Simulation summary

According to HSE06+D3, GaAlSe2 [R3m] has a volume of 23.7 Å³ per atom.

According to band alignment in G0W0 (on r²SCAN's bands), the (001) surface of SnF4 [I4/mmm] has an ionisation energy by G0W0 of 13.81 eV and an electron affinity by G0W0 at the most stable face of 6.12 eV.

At the r2SCAN meta-GGA level, tetragonal Pd5SbP [P4/mmm] shows a net moment of 0.00 μB per atom.

According to r²SCAN+rVV10 with independent particles and HSE06's gap, at 589 nm, grossular (Ca3Al2Si3O12) (gap: HSE06, wavelength: 589, thickness: 500) has a refractive index at 589 nm, if that lies below the direct gap of 1.72 and a birefringence at 589 nm, if that lies below the direct gap of 0.000.

According to r2SCAN meta-GGA, the tetragonal BaPdH2(112) surface [P4/mmm] has a work function of 2.35 eV.

According to r2SCAN meta-GGA, the (11-23) surface of hR24-WB3 [R-3m] has a work function of 4.87 eV.

At the RPBE level, orthorhombic Mo3Ge4Si2 [Pnma] (compare: mixture) shows a volume in RPBE of 15.66 Å³ per atom and a formation energy in RPBE of -0.234 eV per atom.

At the r2SCAN meta-GGA level, the cubic LaRhSb(210) surface [F-43m] shows a surface energy of 0.79 J/m².

According to r²SCAN+rVV10, rhombohedral lead iodide (PbI2) [R3m] has a volume of 42.0 Å³ per atom. As measured, PbI2 (R-3m) has a volume of 41.84 Å³/atom (diffraction).

At the r²SCAN+rVV10 level, rhombohedral LiLa2Th2Te5 [R-3m] shows a net moment of 0.00 μB per atom.

At the r²SCAN (Freysoldt) level, carbon in +2%-strained Al34Ga12In2N48 shows a (+/−) depth of 0.597 eV and a correlation energy U of 0.606 eV.

At the r2SCAN meta-GGA level, triclinic GaAlSiO5 [P-1] shows an energy of formation of -2.80 eV per atom.